Simulation summary

Task: estimate the SCAN result for Cs₂CuCl₄ (caesium tetrachlorocuprate) (Pnma, no. 62).
Answer: spin moment at the Cu site 0.61 Bohr magnetons

Task: estimate the revTPSS result for perovskite potassium trifluorocuprate(II) (I4/mcm, no. 140).
Answer: spin moment at the Cu site 0.66 Bohr magnetons
In the lab, it shows an ordered moment of 0.49 μB (for Cu, neutron diffraction).